First-principles data

PBEsol run on Al3InN4 (P3m1), -1.5% equibiaxial strain in (0001), other strain components zero finished: energy relative to the unstrained cell = 7.494 meV/atom, mean in-plane stress, positive in tension = -6.884 GPa
PET-OMat-S (machine-learned potential) run on Ge7SSe3Te3 (Cm) finished: formation energy = -0.1 eV/atom
PBEsol run on KTlAl2F8 (Cmmm), +1% biaxial strain in the (001) plane finished: longest distance from K to its first shell of neighbours = 2.891 Å, strain normal to the (001) plane = -0.462 %
optB88-vdW run on Al2AsB2N3 (Pmm2) (remark: doubtful: it includes the strain energy of another functional's geometry) finished: formation energy = -0.7 eV/atom
PBE run on CeO3Sr (P3m1) finished: hole mass (harmonic mean over directions) = 3.067 m_e, shear modulus (Hill average) = 25.72 GPa, Young's modulus (Hill average) = 71.09 GPa, elastic constant C11 = 167.8 GPa, elastic constant C12 = 121.8 GPa
AM05 run on AlGa3In4N8 (Pm), [001], [010] shear strain component = +3% finished: hole mass (harmonic mean over directions) = 0.246 m_e, energy relative to the unstrained cell = 2.186 meV/atom, shear stress = 1.735 GPa
rev-vdW-DF2 run on NbPtSe2Te2 (P2/m) finished: volume = 25 Å³/atom
PBEsol run on La2O2Se (P-3m1), -1% uniaxial strain along [0001] finished: volume = 20 Å³/atom [measured: unstrained La2O2Se (P-3m1): volume = 20.44 Å³/atom (diffraction)]